Computed values

When a V(Pb)[0] center in Cs₂AgPbCl₆ in I4/m (40-atom cell, from the pure elements) is calculated with PET-MAD-S 1.6 (machine-learned potential), the energy of formation is 3.99 eV.
When V₂W in P6₃/mmc is calculated with DFT (PBEsol), the DOS within ~0.4 eV of EF is 0.819 states/eV per atom.
When a Cl(S) center (next to 3 Ba, 1 Ca and 2 Sr) in Ba₂SrCaS₄ in P2/m (1 in 16) is calculated with BEEF-vdW, the calculated widest DOS gap near the Fermi level EF is 2.372 eV and the calculated HOMO-LUMO energy gap ΔEHL is 0.000 eV.
We ran r2SCAN meta-GGA on Nb₂AgF₁₂ in P-1 (remark: doubtful: it includes the strain energy of another functional's geometry) and found that its formation energy per atom is -2.92 eV atom⁻¹.
We ran HISS+SOC on a sheet of BiTe₂Br₄ in P-1 (1 layer) and found that its calculated band gap is 1.69 eV.
In experiments on Co (hcp, P63/mmc), the work function is 5.1 eV ((0001) face, 300 K, photoemission). We ran optPBE-vdW on the (0001) surface plane of Co (cobalt metal) in P6/mmm (4.0 Å film) and found that its WF is 5.04 eV.
When Sr₆SSe₃Te₂ in C2/m is calculated with HSE06 hybrid DFT, the formation energy per atom is -2.14 eV atom⁻¹.
We ran r2SCAN meta-GGA on a V(Ti)[0] center (next to 4 C and 2 N) in Ti₅CN₄ in I4/mmm (50-atom cell, from the pure elements) and found that its energy of formation is 5.63 eV.
We ran r2SCAN meta-GGA on Zr₂Ag₂Si₃Ge in P-4m2 and found that its DOS within ~0.4 eV of EF is 0.381 states/eV per atom and its energy relative to the composition-weighted average of ZrAgGe₂ and ZrAgSi₂ in their P4/nmm forms is 9.391 meV/atom.
When an Al(Ni) center in YbNiSb in F-43m (1 in 8) is calculated with r2SCAN meta-GGA (remark: doubtful), the ΔE_sub is 0.05 eV.
We ran N12 on CrMnPd₆ in P4/mmm and found that its DOS within ~0.4 eV of EF is 1.214 states/eV per atom, its spin polarisation near the Fermi level is 30.83 % and its largest local spin magnetic moment μ_spin is 3.816 μB.
We ran HSEsol on Zr₃N in R-3c and found that its DOS within ~0.2 eV of EF is 0.603 states/eV per atom.
When FeCoB₂ in Pmc2₁ is calculated with OFR2 (remark: doubtful: it includes the strain energy of another functional's geometry), the energy relative to the composition-weighted average of FeB and CoB in their Pnma forms is 13.36 meV/atom.
When a sheet of VNi₂Te₃ in P2₁/m (1 layer) is calculated with rVV10, the energy of cleavage is 0.48 J m⁻².
We ran HISS on CsAuF₆ (cesium hexafluoroaurate(V)) in R-3 and found that its calculated band gap is 5.58 eV.
When Cl substituting for Ag in AgBC4N4 in P-43m (1 in 4) is calculated with HSE06 hybrid DFT, the calculated widest DOS gap near the Fermi level EF is 4.553 eV and the calculated HOMO-LUMO energy gap ΔEHL is 4.553 eV.